Computed values

Calculations on CoPtNi2Ge2 (P4mm) with SevenNet-0 (machine-learned potential) (remark: without LO-TO splitting) yield a highest Γ-point phonon frequency of 296 cm-1.
Calculations on LiTiPb2O6 (I4/m) with MACE-MPA-0 (machine-learned potential) (remark: without LO-TO splitting) yield a highest Γ-point phonon frequency of 685 cm-1.
With PET-OMat-S (machine-learned potential), we obtain for ordered Hg0.5Zn0.5S (P6_3mc) (at the lattice parameters of HgZnSe2) (remark: without LO-TO splitting) a highest Γ-point phonon frequency of 256 cm-1.
With PET-OMat-S (machine-learned potential), we obtain for Hf6Sb2As (P-62m) (remark: without LO-TO splitting) a highest Γ-point phonon frequency of 260 cm-1.
With PBEsol, we obtain for Co4NiVS8 (R3m) (remark: without LO-TO splitting) a highest Γ-point phonon frequency of 536 cm-1.
Calculations on La2SiO5 (C2/c) (-1.5% biaxial strain in the (001) plane) with r2SCAN (remark: without LO-TO splitting) yield a highest Γ-point phonon frequency of 957 cm-1.
With MACE-MPA-0 (machine-learned potential), we obtain for NaLaSn2O6 (P4/mmm) (remark: without LO-TO splitting) a highest Γ-point phonon frequency of 732 cm-1.
Calculations on CaEu2Al6Ge6 (P-31m) with PET-OMat-S (machine-learned potential) (remark: without LO-TO splitting) yield a highest Γ-point phonon frequency of 286 cm-1.
Calculations on PtPd2Ni6 (C2/m) with EAM (force field) (remark: without LO-TO splitting) yield a highest Γ-point phonon frequency of 263 cm-1.
Calculations on Al2Ga2STe5 (Cm) with SevenNet-l3i5 (machine-learned potential) (remark: without LO-TO splitting) yield a highest Γ-point phonon frequency of 363 cm-1.
With PBEsol, we obtain for L12 Cu3Ag (Pm-3m) (remark: without LO-TO splitting) a highest Γ-point phonon frequency of 233 cm-1.
Calculations on Au2TeBr6 (R-3) with r2SCAN+D3(BJ) (remark: without LO-TO splitting) yield a highest Γ-point phonon frequency of 181 cm-1.
Calculations on ScNbNi4Al2 (P-6m2) with PBEsol (remark: without LO-TO splitting) yield a highest Γ-point phonon frequency of 372 cm-1.
With r2SCAN, we obtain for cubic NaNbO3 (at p = 2 GPa) (remark: without LO-TO splitting) a highest Γ-point phonon frequency of 552 cm-1.
With rVV10, we obtain for CIN (Pmmn) (remark: without LO-TO splitting) a highest Γ-point phonon frequency of 2142 cm-1. Measurements on CIN (R3m) find a highest zone-centre phonon of 2172 cm⁻¹ (78 K, Raman).
Calculations on TaNi2Al5 (I4/mmm) with HSE06 (remark: without LO-TO splitting) yield a highest Γ-point phonon frequency of 369 cm-1.
With PBEsol, we obtain for Mg3HfAu4 (P4/mmm) (remark: without LO-TO splitting) a highest Γ-point phonon frequency of 274 cm-1.
Calculations on HfRhPb (Pnma) with PBEsol (remark: without LO-TO splitting) yield a highest Γ-point phonon frequency of 182 cm-1.
Calculations on FeIr4Zn2Sn (P4/mmm) with PBEsol (remark: without LO-TO splitting) yield a highest Γ-point phonon frequency of 253 cm-1.
Calculations on RuPt (P4/mmm) with PBEsol (remark: without LO-TO splitting) yield a highest Γ-point phonon frequency of 213 cm-1.
With HSE06, we obtain for Al8Pb (I4/mmm) (remark: without LO-TO splitting) a highest Γ-point phonon frequency of 283 cm-1.
With MACE-MPA-0 (machine-learned potential), we obtain for CdBi2S4 (C2/m) (remark: without LO-TO splitting) a highest Γ-point phonon frequency of 307 cm-1.
Calculations on 21H-SiC ((0001) biaxial strain, ε∥ = +3%, ε⊥ = 0) with PBEsol (remark: without LO-TO splitting) yield a highest Γ-point phonon frequency of 913 cm-1. Experiment gives unstrained SiC (3-layer polytype, F-43m) a highest zone-centre phonon of 795 cm⁻¹ (Raman).
With PET-OMAD-S (machine-learned potential), we obtain for K2CdSnCl6 (R3) (remark: without LO-TO splitting) a highest Γ-point phonon frequency of 248 cm-1.